DFT-PBEsol gives mercury zinc sulfide (HgZnS2) [Cm, No. 8] a mean electron mass of 0.06 electron masses. DFT-PBEsol gives intermetallic Li4Au2CdSn [R3m, No. 160] a volume of 16.5 Å³ per atom. PET-OMat-S (machine-learned potential) predicts that W ((001)-plane biaxial strain: -1.5%) has an energy relative to the unstrained cell of 12.45 meV/atom and a mean in-plane stress, positive in tension of -8.331 GPa. TPSS predicts that hcp Fe (remark: doubtful) has a volume of 9.9 Å³ per atom. Measurements on Fe (Im-3m) find a volume of 11.64 Å³/atom (10 K, diffraction). DFT-PBEsol predicts that gallium aluminum antimonide (GaAlSb2) [P-4m2, No. 115] has a density of 4.897 g/cm³, a mean distance to the nearest neighbour of 2.654 Å, a lattice constant a of 4.343 Å, a lattice constant c of 6.115 Å and a shortest distance from Ga to another atom of 2.652 Å. DFT (LDA) predicts that intermetallic MoCr2Sn6 [C222, No. 21] (remark: doubtful: it includes the strain energy of another functional's geometry) has an energy of formation of 0.38 eV per atom. DFT-r2SCAN gives NbSi6C7 [R3m] (-1% biaxial strain in the (0001) plane) a volume of 10.7 Å³ per atom. MACE-MPA-0 (machine-learned potential) predicts that Cu4O3 [I41/amd] (+3.6% biaxial strain in the (001) plane) has a volume of 12.8 Å³ per atom. In the lab, unstrained Cu4O3 (I41/amd) shows a volume of 12.09 Å³/atom (diffraction). DFT-PBE gives Hg2SSe [R-3m, No. 166] a volume of 23.1 Å³ per atom. DFT-PBE gives a 2D sheet of GeBiSbTe4 (both in-plane lattice constants changed by +2.4%) (remark: doubtful) an electron affinity of 5.28 eV. DFT-PBEsol gives titanium chromium aluminum carbide (Ti3Cr3Al2C4) [P-3m1, No. 164] a density of 5.034 g/cm³, a mean distance to the nearest neighbour of 2.119 Å, a lattice constant a of 2.936 Å, a lattice constant c of 17.75 Å and a mean distance from the Cr site to its first shell of neighbours of 2.001 Å. DFT-r2SCAN gives yttrium aluminum oxide (YAlO3) [R32, No. 155] a volume of 11.4 Å³ per atom. When YAlO3 (P63/mmc) is measured, the volume is 12.34 Å³/atom (diffraction). SevenNet-l3i5 (machine-learned potential) gives SnGeSi2O8 [I-4m2] an energy of formation of -1.93 eV per atom. DFT-PBE predicts that hafnium zirconium titanium nitride (HfZrTiN3) [Imm2, No. 44] ((001)-plane biaxial strain: +0.8%) has a longest distance from Ti to its first shell of neighbours of 2.259 Å and a strain normal to the (001) plane of -0.552 %. DFT-PBEsol gives Zn4SeS3 [P-43m, No. 215] (at a pressure of 10 GPa) a lattice constant a of 5.242 Å, a density of 5.035 g/cm³, a mean distance to the nearest neighbour of 2.260 Å, a shortest distance from S to its first shell of neighbours of 2.249 Å, a longest distance from S to its first shell of neighbours of 2.249 Å and a change in volume of -9.979 %. DFT-PBEsol predicts that sodium copper niobium oxide (Na2CuNbO4) [P-6m2, No. 187] has a lattice constant a of 3.450 Å, a lattice constant c of 10.28 Å, a density of 4.175 g/cm³ and a mean distance to the nearest neighbour of 2.014 Å.